{"compound": "Co3Pd", "space_group": "Pmmn", "method": "AM05", "average DOS within approximately ±0.2 eV of the Fermi level [states/eV per atom]": 0.759, "spin polarisation in the vicinity of the Fermi level [%]": -60.68, "max. atomic spin moment ms [μB]": 1.774}
{"compound": "Ba3V2O8", "space_group": "R-3m", "experimental value": "band gap 3.8 eV (powder, diffuse reflectance)", "method": "GW (G0W0@r2SCAN)", "calculated VBM–CBM gap [eV]": 6.27}
{"compound": "anti-CdI2-type Ti2O", "space_group": "P-3m1", "system": "+6.75% shear strain between [0001] and [1-100]", "method": "PBEsol", "average DOS within approximately ±0.2 eV of the Fermi level [states/eV per atom]": 0.405, "⟨vF⟩ [10⁵ m/s]": 3.452, "strain energy [meV/atom]": 16.74, "shear component of the stress tensor [GPa]": 5.894}
{"compound": "GeC", "space_group": "P-6m2", "method": "PET-MAD-S 1.6 (machine-learned potential)", "V/N [Å³/atom]": 11.0}
{"compound": "CaTiN2", "space_group": "I-42d", "method": "LDA", "E_f [eV atom⁻¹]": -1.66}
{"compound": "KNiSbBr2Cl4", "space_group": "C2", "method": "r2SCAN+rVV10", "E_f [eV atom⁻¹]": -1.27}
{"compound": "Ba2Pt2Pd2P3", "space_group": "I-4m2", "method": "PBEsol", "E_f [eV atom⁻¹]": -0.90}
{"compound": "C7H9NO2Se", "space_group": "P1", "method": "rVV10", "remark": "doubtful", "direction-averaged hole mass mh (harmonic mean) [m_0]": 3.776}
{"compound": "Cr2AlN", "space_group": "P63/mmc", "method": "HSEsol", "calculated VBM–CBM gap [eV]": 0.00}
{"compound": "Ba4Rh2AgAuN2", "space_group": "P4/mmm", "system": "ordered P4/mmm structure with 0% unlike-atom pairs", "method": "PBEsol", "calculated VBM–CBM gap [eV]": 0.00}
{"compound": "InSbS3Se", "space_group": "P1", "method": "PBEsol", "remark": "doubtful: it relaxed to a cell whose proportions differ from the given one's by over 8%", "lowest Γ-point phonon frequency excluding acoustic modes (imaginary reported as negative) [cm⁻¹]": 51.35, "relative permittivity εr (electronic contribution, averaged over directions)": 7.296, "directionally averaged long-wavelength refractive index": 2.701}
{"compound": "Ni4TiSi3", "space_group": "Cmm2", "method": "r2SCAN", "V/N [Å³/atom]": 11.7}
{"compound": "SnGeSi10", "space_group": "P3m1", "method": "sX-LDA", "remark": "doubtful: the gap is so narrow that the bands may be crossed or inverted", "calculated VBM–CBM gap [eV]": 0.13}
{"compound": "Y2Au6Al", "space_group": "C2/m", "method": "r2SCAN", "average distance from the Au site to its first coordination shell [Å]": 3.016}
{"compound": "KScIn2Br6", "space_group": "R3", "method": "r2SCAN", "remark": "doubtful", "CBM effective mass [m_0]": 2.84}
{"compound": "RhSn2", "space_group": "I4/mcm", "system": "+2% biaxial strain in the (110) plane", "method": "HSE12s", "average DOS within approximately ±0.2 eV of the Fermi level [states/eV per atom]": 0.270}